DFT results

r²SCAN gives AlB4P5 (Fmm2) a theoretical smallest direct gap of 0.657 eV. HSE06@PBE predicts that wurtzite GaP (P63mc) (+1.2% shear strain between [11-20] and [0001]) has a theoretical smallest direct gap of 2.025 eV. When GaP (P63mc) is measured, the band gap is 2.19 eV (nanostructure, film, 10 K, photoluminescence excitation). HSE06@PBE gives a sheet of BiOCl a theoretical smallest direct gap of 4.758 eV. GGA-PBE predicts that GeSi2O6 (C222) (uniaxial ε_[100] = +1%, ε⊥ = 0) has a theoretical smallest direct gap of 4.786 eV. GLLB-SC gives SnSiSe2F2 (Pmn2_1) (lattice fixed to that of SnSiS2F2) a theoretical smallest direct gap of 2.030 eV. HSE predicts that TiHf2S6 (P-3m1) has a theoretical smallest direct gap of 1.174 eV. HSE06@PBE predicts that PbLi8O6 (R-3) has a theoretical smallest direct gap of 3.890 eV. RPBE predicts that BiSbSTe2 (Cm) has a theoretical smallest direct gap of 0.359 eV. revPBE+D3(BJ) gives beta-Si3N4 (P6_3/m) (initial space group P63/m) a theoretical smallest direct gap of 4.576 eV. In experiments on Si3N4 (cubic spinel, Fd-3m), the band gap is 4.8 eV (powder, soft X-ray absorption and emission spectroscopy). GGA-PBE predicts that cassiterite (SnO2) (+1% biaxial strain parallel to (001)) has a theoretical smallest direct gap of 0.559 eV. Measurements on unstrained SnO2 (P42/mnm) find a band gap of 3.6 eV (bulk). GGA-PBEsol gives TiHfPb2O6 (P4mm) (+1.6% biaxial strain parallel to (110)) a theoretical smallest direct gap of 2.719 eV. PBE+D3(BJ) predicts that ordered ZnS0.5Se0.5 (Pmn2_1) (+1.6% equibiaxial strain in (010), other strain components zero) has a theoretical smallest direct gap of 1.471 eV.